DFT results

| compound | space group | case | theory | average volume per atom [Å³/atom] | measured |
|---|---|---|---|---|---|
| Nb4CN3 | Fmm2 | - | GGA-PBEsol | 10.8 | - |
| hexagonal MoNb4N5 | P-6m2 | - | WC | 10.6 | - |
| cubic Ti3P | Pm-3n | - | PET-MAD-S 1.6 (machine-learned potential) | 14.7 | - |
| Cd3ZnSe4 | P-4m2 | - | r²SCAN | 27.2 | - |
| Zr2PdN | P63/mmc | - | r²SCAN | 15.7 | - |
| rhombohedral Ni2PtSe6 | R-3 | - | HSE06+D3(BJ) | 17.6 | - |
| tetragonal BaPbO3 | I4/mcm | -1% biaxial strain in the (100) plane | r²SCAN | 15.6 | unstrained BaPbO3 (C2/m): volume = 15.47 Å³/atom (diffraction) |
| Ti2MoGa | P4/mmm | - | HSE | 15.7 | - |
| rhombohedral In2Al5P3As4 | R3m | -4.5% strain applied along the [0001] axis | MACE-MPA-0+D3(BJ) (machine-learned potential) | 22.6 | - |
| orthorhombic LaGeN2F | Cmcm | -1.6% strain applied along the [100] axis | PET-OMat-S (machine-learned potential) | 16.2 | - |
| BN | F-43m | +2.4% uniaxial strain along [001] | HISS | 5.8 | unstrained BN (F-43m): volume = 5.91 Å³/atom (diffraction) |
| fluorite-type PtSn2 | - | biaxially strained by +1% in the (111) plane | PET-OMAD-S (machine-learned potential) | 22.4 | unstrained PtSn2 (Fm-3m): volume = 22.25 Å³/atom (diffraction) |
| K3AlP2 | Ibam | +1.6% biaxial strain in the (001) plane | PET-MAD-S 1.6 (machine-learned potential) | 29.7 | unstrained K3AlP2 (P-1): volume = 29.67 Å³/atom (diffraction) |
| rhombohedral ordered GaAs0.75Sb0.25 | R3m | - | GFN1-xTB (tight binding) | 25.3 | - |
| orthorhombic RuAg | Pmma | - | MACE-MPA-0 (machine-learned potential) | 15.8 | - |
| trigonal TaMoSiC3 | P3m1 | - | HISS | 12.1 | - |
| Rb2CrF5 | P4/mmm | +3% biaxial strain in the (001) plane | GGA-PBEsol | 19.6 | unstrained Rb2CrF5 (Pnma): volume = 16.11 Å³/atom (diffraction) |
| hexagonal ordered Mg0.75Zn0.25O | P-6m2 | - | LAK | 11.2 | - |
| Mg2AlTaO6 | Fm-3m | - | GGA-PBEsol | 10.8 | - |
| monoclinic Hf2ZrN | C2 | - | GGA-PBEsol | 17.2 | - |
| monoclinic La4Se3SAt4 | Cm | - | PET-MAD-S 1.6+D3(BJ) (machine-learned potential) | 38.0 | - |
| tetragonal Ta2RuAlN2 | P4/nmm | - | HSE03 | 12.5 | - |
| monoclinic YBi3S4Se2 | Pm | - | r2SCAN+D3(BJ) | 27.0 | - |
| rock-salt titanium(IV) carbide | Fm-3m | +1.5% strain applied along the [110] axis | r²SCAN | 10.2 | unstrained TiC (Fm-3m): volume = 10.13 Å³/atom (diffraction) |